Simulation summary

Ga4Sn3Pb in I-42m / PET-OMAD-S (machine-learned potential) / cell volume per atom 23.3 Å3/atom
Ga2AlPAs2 in I-4m2, (100) plane strained biaxially by -3.6% / r2SCAN+D3(BJ) / cell volume per atom 20.8 Å3/atom
hcp chromium metal / PBE / cell volume per atom 11.9 Å3/atom; vs experiment: Cr (Im-3m): volume = 11.99 Å³/atom (diffraction)
Au3CuSn4 in C2/m, (001) plane strained biaxially by -1% / PBEsol / cell volume per atom 21.3 Å3/atom
HfMoO5 in I4mm / r²SCAN / cell volume per atom 19.1 Å3/atom
ordered In0.4Ga0.2Al0.4N in R3m, (0001) plane strained biaxially by +2.4% / PET-OMAD-S+D3(BJ) (machine-learned potential) / cell volume per atom 12.8 Å3/atom
HfZrSe4 in P-3m1 / PBE+D3(BJ) / cell volume per atom 24.3 Å3/atom
GaB2N2P in P3m1, at 4 GPa / MACE-MPA-0 (machine-learned potential) / cell volume per atom 9.5 Å3/atom
CoPtNi in P3m1, uniaxial [11-20] strain of +0.75% / SevenNet-l3i5 (machine-learned potential) / cell volume per atom 13.1 Å3/atom
VTi2ZrN4 in P2/m, (010) plane strained biaxially by -2% / PET-OMat-S (machine-learned potential) / cell volume per atom 9.9 Å3/atom
In2Al2PAs3 in R3m, -0.8% biaxial strain in the (11-20) plane / PBEsol / cell volume per atom 19.7 Å3/atom
ordered TaS1.5Se0.5 in P3m1 / optB88-vdW / cell volume per atom 20.4 Å3/atom